When MgLaNi₂Ga₂ [P-3m1, no. 164] is calculated with PET-OMat-S (machine-learned potential), the Hill-averaged shear modulus G_H is 36.26 GPa, the Young's modulus (Voigt–Reuss–Hill average) is 94.58 GPa, the C11 is 146.9 GPa, the C12 is 54.27 GPa, the C13 is 52.10 GPa and the C33 is 118.2 GPa. When PdNiCuSi [I-4m2] (on the lattice of PdNiCuGa) is calculated with r²SCAN, the N(E) within ~0.2 eV of E_F is 0.516 states/eV per atom, the mean magnitude of the group velocity on the Fermi surface is 5.563 10⁵ m/s, the maximum atom-resolved spin moment is 0.000 μ_B, the Drude plasma energy ħω_p averaged over directions is 6.785 eV, the basal-plane Drude plasma energy ħω_p is 5.989 eV and the intraband plasma energy for polarisation parallel to the c axis is 8.147 eV. When GaAl2As3 [I-4m2] (+2.4% biaxial strain in the (110) plane, other dimensions held) is calculated with HSE12, the computed VBM–CBM gap is 2.12 eV. We ran PET-OMat-S (machine-learned potential) on CsZnInBr2Cl4 [C2] and found that its mean atomic volume is 34.7 Å^3/atom. When Be₂ZnCdTe₄ [Pc, no. 7] is calculated with r²SCAN, the mean atomic volume is 26.8 Å^3/atom. When Ca₃AlO [Pm-3m, no. 221] (+1% [110] uniaxial strain) is calculated with MACE-MPA-0 (machine-learned potential), the strain energy is 0.550 meV per atom and the tension-positive uniaxial stress is 0.763 GPa. When ScPdCuSn [F-43m, no. 216] is calculated with r²SCAN, the formation enthalpy is -0.64 eV/atom. We ran LAK on NbMo₂SiC₄ [P3m1, no. 156] and found that its mean atomic volume is 12.6 Å^3/atom. When Rb₂PoBr₆ [I4/m, no. 87] is calculated with LAK, the formation enthalpy is -1.41 eV/atom. When CsAuCl₆ [R-3, no. 148] is calculated with PBEsol (remark: doubtful), the mean electronic dielectric constant ε_∞ is 4.524 and the zero-frequency electronic refractive index (directional average) is 2.127. We ran r2SCAN+D3(BJ)-ATM+SOC on RbBr₂ [I4/mmm, no. 139] and found that its computed lowest direct band-gap energy E_dir is 2.086 eV. We ran optB88-vdW on SnZr₃STe₇ [P3m1, no. 156] (under biaxial strain of -2.4% in the (0001) plane) and found that its N(E) within ~0.4 eV of E_F is 0.370 states/eV per atom. When MgSiO₃ [C2/m, no. 12] is calculated with vdW-DF3-opt1, the computed lowest direct band-gap energy E_dir is 5.031 eV. Experiment gives MgSiO3 (enstatite, Pbca) a band gap of 8.8 eV (300 K, normal-incidence specular reflectance). We ran SevenNet-0 (machine-learned potential) on WMoGe₄ [C2/m, no. 12] and found that its mean atomic volume is 15.5 Å^3/atom. When Al₂Tl₂SSe₃ [P3m1, no. 156] is calculated with optPBE-vdW, the mean atomic volume is 23.9 Å^3/atom. We ran mBEEF on InAl3PSb3 [R3m] and found that its formation enthalpy is -0.31 eV/atom. We ran LDA on L21 Rh₂CuSn and found that its formation enthalpy is -0.33 eV/atom. When Cu₂SnTe₃ [Imm2, no. 44] (under biaxial strain of -0.8% in the (001) plane) is calculated with PBEsol, the computed VBM–CBM gap is 0.00 eV. When K₂N₃Br [P4/mbm, no. 127] is calculated with mBEEF (remark: doubtful), the orientationally averaged effective hole mass (harmonic average) is 2.166 m_e. We ran HSE06 on ScFe [Pm-3m, no. 221] and found that its computed VBM–CBM gap is 0.00 eV. When EuInAlGe₂ [P3m1, no. 156] is calculated with PET-OMat-S (machine-learned potential) (remark: without LO-TO splitting), the maximum zone-center phonon frequency (no LO-TO splitting) is 237 1/cm. When Ti₂Rh₂Co₃Ni [Fmmm, no. 69] (+1.2% [001] uniaxial strain) is calculated with HISS, the N(E) within ~0.2 eV of E_F is 0.249 states/eV per atom, the strain energy is 1.430 meV per atom and the tension-positive uniaxial stress is 3.268 GPa. When Ru₂Pt [I4/mmm, no. 139] is calculated with HSE06, the N(E) within ~0.2 eV of E_F is 0.647 states/eV per atom and the mean magnitude of the group velocity on the Fermi surface is 7.012 10⁵ m/s. We ran PBEsol on InAl₅As₄Sb₂ [P3m1, no. 156] and found that its lowest optical phonon frequency at Γ (imaginary shown as negative) is 26.45 1/cm. When L10 FePt [P4/mmm, no. 123] (at 12 GPa) is calculated with LDA, the N(E) within ~0.2 eV of E_F is 0.867 states/eV per atom, the mean magnitude of the group velocity on the Fermi surface is 4.136 10⁵ m/s, the spin polarization near the Fermi level is 2.26 % and the maximum atom-resolved spin moment is 2.598 μ_B. In experiments on FePt (P4/mmm), the ordered moment is 2.8 μB (for Fe, by neutron diffraction, on a bulk sample). We ran PET-OMat-S (machine-learned potential) on GaAl₄N₅ [Immm, no. 71] and found that its bulk modulus B_0 is 258 GPa. When BSe [Fmm2, no. 42] is calculated with HSE06, the computed VBM–CBM gap is 2.75 eV. When Ta₃VC₄ [Pm-3m, no. 221] is calculated with r2SCAN+rVV10 (remark: doubtful: it includes the strain energy of another functional's geometry), the formation enthalpy is -0.66 eV/atom. We ran HSE06 on RuCuGa [P4/nmm, no. 129] and found that its mean atomic volume is 13.2 Å^3/atom. We ran PBEsol on LiZnPO4 [I-4] and found that its C13 is 59.47 GPa, its C33 is 93.52 GPa, its C44 is 40.52 GPa, its Poisson's ratio (Hill) is 0.315, its longitudinal sound velocity v_l (polycrystalline) is 5.565 km s⁻¹ and its transverse acoustic velocity v_T in polycrystalline form is 2.893 km s⁻¹. We ran LDA (VWN) on ScZn₂ [P-3m1, no. 164] and found that its N(E) within ~0.2 eV of E_F is 0.589 states/eV per atom. When BSF [P3m1, no. 156] is calculated with DD-PBE0, the computed lowest direct band-gap energy E_dir is 6.688 eV.